Calculated properties

LDA run on NbOF₂ (space group #123) finished: bulk elastic modulus = 155 GPa
PBEsol run on ordered Mg₀.₅Zn₀.₅Se (space group #122) finished: GH = 20.08 GPa, VRH-averaged elastic modulus E = 53.79 GPa, elastic stiffness coefficient c11 = 72.81 GPa, elastic stiffness coefficient c12 = 47.28 GPa, elastic stiffness coefficient c13 = 48.00 GPa
PBEsol run on Mn-Co-Zn-In compound Mn₄Co₈ZnIn₃ (space group #221), +1% biaxial strain in the (110) plane, other dimensions held finished: average nearest-neighbor distance = 2.480 Å, shortest center-to-vertex distance in the Mn coordination polyhedron = 2.491 Å, maximum first-shell bond length around manganese = 2.938 Å
PBEsol run on ruthenium arsenide (RuAs₄) (space group #20) finished: mean atomic volume = 18.7 Å³ per atom
PBEsol run on beta-Li₃PO₄ (space group #31), -2% uniaxial strain along [100] finished: energy difference ΔE with respect to the unstrained lattice = 1.424 meV atom⁻¹, uniaxial stress (tension positive) = -2.084 GPa
PBEsol run on ordered Ta₂.₅Nb₀.₅Si₂ (space group #83) finished: electronic density of states near the Fermi level (within about 0.2 eV) = 0.594 states/eV per atom
LDA run on cesium potassium silver arsenide (Cs₃KAg₂As₂) (space group #6) finished: calculated min. direct gap = 0.804 eV
r2SCAN run on Si₂CGe (space group #35), +2% uniaxial strain along [001] finished: maximum first-shell bond length around carbon = 2.072 Å, average transverse strain = -0.489 %
r2SCAN run on Fe-Ir-Cu compound FeIr₆Cu (space group #123), -2.4% uniaxial strain along [110] finished: magnetization M = 0.58 Bohr magnetons per atom
MACE-MPA-0 (machine-learned potential) run on Sc-Mn-Ni compound Sc₂MnNi₃ (space group #65), -0.8% uniaxial strain along [001] finished: energy difference ΔE with respect to the unstrained lattice = 0.246 meV atom⁻¹, uniaxial stress (tension positive) = -0.676 GPa
MACE-MPA-0 (machine-learned potential) run on yttrium copper aluminum germanide (YCuAl₄Ge₂) (space group #166) finished: lowest optical phonon frequency at Γ (imaginary shown as negative) = 69.52 cm-1
r²SCAN+D3(BJ) run on C₁₈H₁₆N₄O₂ (space group #2) finished: mean atomic volume = 8.9 Å³ per atom [observed: volume = 9.82 Å³/atom (293 K, diffraction)]